* HgSb4S8 [C2/c]: HSE06, corrected for spin-orbit coupling energy of formation -0.24 eV per atom
* YAuGe [P63mc]: HSE volume 20.8 Å³ per atom [experiment: volume = 20.52 Å³/atom (diffraction)]
* half-Heusler ErPdBi: MS2 elastic constant C33 150 GPa, elastic constant C44 46.9 GPa, elastic constant C66 46.9 GPa
* erbium aluminum garnet (Er₃Al₅O₁₂): optB88-vdW energy of formation -3.61 eV per atom
* malayaite (CaSnSiO₅): vdW-DF-cx energy of formation -2.62 eV per atom
* 211 MAX phase vanadium aluminium carbide: r²SCAN+rVV10 cohesive energy 5.93 eV per atom
* szomolnokite (FeSO4·H2O) [C2/c]: BLYP bulk modulus 41 GPa [experiment: bulk modulus = 45.2 GPa (high-pressure XRD)]
* L10 TiRh: vdW-DF-cx lattice constant a 2.927 Å, lattice constant c 3.382 Å [experiment: a = 2.95, c = 3.36 Å (tetragonally distorted CsCl type)]